Computed values

formula & space group & system & theory & result & measured \\
\hline
CSi$_5$ & R32, #155 & biaxially strained by -1% in the (0001) plane & DFT (r2SCAN) & computed E$_g$^dir 0.959 eV & - \\
cubic ZnO$_2$ & - & +3% strain along [110], no Poisson relaxation & DD-PBE0 & computed E$_g$^dir 4.960 eV; median of the optical transition energies 12.29 eV & - \\
Bi$_2$CN$_2$O$_2$ & P-3m1, #164 & - & GW (G0W0@r2SCAN) & computed E$_g$^dir 3.215 eV; median of the optical transition energies 6.409 eV & - \\
BaSrNH & Cm & +2% biaxial strain in the (010) plane, other dimensions held & HSE06@PBE & computed E$_g$^dir 2.858 eV & - \\
Na$_2$Al$_2$As$_3$ & P2$_1$/c, #14 & - & hybrid DFT (HSE06) & computed E$_g$^dir 1.901 eV & - \\
Rb2TaNbO6 & Imm2 & +2.25% shear strain between [010] and [100] & GLLB-SC & computed E$_g$^dir 4.729 eV & - \\
CuNbO$_3$ & P2$_1$/c, #14 & biaxially strained by -1% in the (001) plane & mBJ & computed E$_g$^dir 0.650 eV & unstrained CuNbO3 (C2/m): smallest direct gap = 2.09 eV (powder, diffuse reflectance) \\
Y$_6$ScInN$_8$ & C2/m, #12 & - & DFT-PBEsol & computed E$_g$^dir 0.670 eV & - \\
AuAs3O6 & P2/m & - & r2SCAN0 & computed E$_g$^dir 2.873 eV & - \\
Y2SSe2 & R3m & on the lattice of Bi2SSe2 & vdW-DF2 & computed E$_g$^dir 2.495 eV & - \\
MgAgScSe$_3$ & Cm, #8 & - & DFT (LDA) & computed E$_g$^dir 1.684 eV & - \\
RbAlS$_2$ & Immm, #71 & - & hybrid DFT (HSE06) & computed E$_g$^dir 4.040 eV; median of the optical transition energies 8.470 eV & - \\
cubic perovskite LiTaO$_3$ & - & - & DFT (LDA) & computed E$_g$^dir 3.018 eV & LiTaO3 (R3c): smallest direct gap = 4.9 eV (298 K) \\
CdHgZn$_2$S$_4$ & I-42m, #121 & - & hybrid DFT (HSE06) & computed E$_g$^dir 2.044 eV & - \\
In$_4$GaScN$_6$ & P3, #143 & - & DFT-PBEsol & computed E$_g$^dir 0.864 eV & - \\
BI3 & P63/m & at 2 GPa & TASK & computed E$_g$^dir 3.535 eV & - \\